{"compound": "FeOCl-type ZrNBr", "experiment": "volume 21.37 Å³/atom (diffraction)", "method": "rev-vdW-DF2", "average volume per atom [Å³/atom]": 21.7}
{"compound": "Sn3HgSeTe3", "space_group": "Amm2, No. 38", "method": "GGA-PBEsol", "average volume per atom [Å³/atom]": 29.5}
{"compound": "Ca4Sn2SeS7", "space_group": "Pm, No. 6", "method": "HSE06", "average volume per atom [Å³/atom]": 23.2}
{"compound": "hexagonal-diamond Ge", "space_group": "P63/mmc, No. 194", "experiment": "Ge (Fd-3m): volume 22.63 Å³/atom (298 K, diffraction)", "method": "vdW-DF3-opt2", "average volume per atom [Å³/atom]": 23.2}
{"compound": "WSSe", "space_group": "R3m, No. 160", "system": "+1% biaxial strain in the (0001) plane", "method": "LDA", "average volume per atom [Å³/atom]": 18.4}
{"compound": "Ti2RuZn", "space_group": "P4/mmm, No. 123", "method": "r²SCAN", "average volume per atom [Å³/atom]": 14.8}
{"compound": "BaPbCdO2Br2", "space_group": "Cm, No. 8", "method": "HSEsol", "average volume per atom [Å³/atom]": 23.8}
{"compound": "Si4Ge3Sn", "space_group": "Cm, No. 8", "system": "-1% biaxial strain in the (001) plane", "method": "PET-OMAD-S (machine-learned potential)", "average volume per atom [Å³/atom]": 23.0}
{"compound": "ZrFeIrIn", "space_group": "F-43m, No. 216", "method": "r²SCAN", "average volume per atom [Å³/atom]": 16.2}
{"compound": "Bi2O2S", "space_group": "Pnnm", "method": "optB88-vdW", "average volume per atom [Å³/atom]": 18.1}
{"compound": "layered LiNbO2", "experiment": "volume 9.66 Å³/atom (diffraction)", "method": "r²SCAN", "average volume per atom [Å³/atom]": 9.5}
{"compound": "Sc3In3Ga2N8", "space_group": "P2/m, No. 10", "system": "+1.2% biaxial strain in the (010) plane", "method": "PET-OMat-S+D3(BJ) (machine-learned potential)", "average volume per atom [Å³/atom]": 11.6}